Computed values

Q: What does vdW-DF-C09 give for Sr2CaAl (P4mm)?
A: The volume per atom is 37 Å³ per atom.

Task: estimate the GGA-PBEsol result for orthorhombic Zn₄MgSeTe₄ (Imm2) (uniaxial strain ε = +1.2% along [001]).
Answer: volume per atom 28 Å³ per atom

Task: estimate the GGA-PBEsol result for Zr3Pd2PtZn3In3 (Imm2).
Answer: volume per atom 17 Å³ per atom

When K2TeO4 (Pnma) is measured, the volume is 18.52 Å³/atom (diffraction).
Task: estimate the GGA-PBEsol result for K2TeO4 (I4/mmm).
Answer: volume per atom 15 Å³ per atom

Q: What does r²SCAN give for monoclinic TiLa₂CaO₆ (C2/m)?
A: The volume per atom is 14 Å³ per atom.

Q: What does r2SCAN-L give for cubic zirconium monogermanide (ZrGe) (Fm3̄m)?
A: The volume per atom is 21 Å³ per atom.

Q: What does rVV10 give for tetragonal RhZrHf₂ (P4/mmm)?
A: The volume per atom is 20 Å³ per atom.

Q: What does GGA-PBEsol give for tetragonal AlSnMg₆ (P4/mmm)?
A: The volume per atom is 21 Å³ per atom.

Q: What does r²SCAN give for orthorhombic Al₃PtCu₂ (Cmmm)?
A: The volume per atom is 14 Å³ per atom.

Q: What does optB88-vdW give for Nb6PtAg (Pm-3)?
A: The volume per atom is 18 Å³ per atom.

Q: What does r²SCAN give for tetragonal Ga₂AuLa₃ (P4/mmm)?
A: The volume per atom is 27 Å³ per atom.

Q: What does r²SCAN give for TiNbMoCu (F-43m) (-0.5% biaxial strain in the (001) plane)?
A: The volume per atom is 15 Å³ per atom.

In the lab, LuPd (Pm-3m) shows a volume of 19.91 Å³/atom (diffraction).
Task: estimate the r²SCAN result for CsCl-type LuPd (Pm-3m).
Answer: volume per atom 20 Å³ per atom

Q: What does GGA-PBEsol give for CdMgSSe (R3m) (+1.5% biaxial strain in the (0001) plane)?
A: The volume per atom is 26 Å³ per atom.

Q: What does LDA give for trigonal Al₃PAs₂ (P3m1) (at p = 3 GPa)?
A: The volume per atom is 21 Å³ per atom.

In experiments on SnSrP2O8 (C2/c), the volume is 13.23 Å³/atom (293 K, diffraction).
Q: What does GGA-PBEsol give for trigonal SnSrP₂O₈ (P3̄)?
A: The volume per atom is 13 Å³ per atom.

Q: What does PET-OMat-S+D3(BJ) (machine-learned potential) give for trigonal WGa₂Ba₃O₉ (P3̄m1)?
A: The volume per atom is 13 Å³ per atom.

Task: estimate the GGA-PBEsol result for tetragonal NbHf₂ZrN₄ (P4/mmm).
Answer: volume per atom 11 Å³ per atom

Q: What does PET-OMat-S (machine-learned potential) give for cubic ZnCuAuZr (F4̄3m)?
A: The volume per atom is 17 Å³ per atom.

Task: estimate the PET-OMAD-S (machine-learned potential) result for hexagonal PtCuTi (P6₃/mmc).
Answer: volume per atom 14 Å³ per atom

Task: estimate the LDA result for tetragonal Al₂SiTe (I4̄2d).
Answer: volume per atom 26 Å³ per atom

Experimentally, CrN (Fm-3m) has a volume of 8.92 Å³/atom (diffraction).
Q: What does GGA-PBEsol give for hexagonal chromium(III) nitride (CrN) (P6̄m2)?
A: The volume per atom is 8 Å³ per atom.

Task: estimate the GGA-PBEsol result for tetragonal Ni₃Nb₂Mg (P4/mmm) (biaxially strained by +1.6% in the (001) plane).
Answer: volume per atom 14 Å³ per atom

Q: What does PET-MAD-S 1.6 (machine-learned potential) give for Ga6AlN7 (R3m)?
A: The volume per atom is 11 Å³ per atom.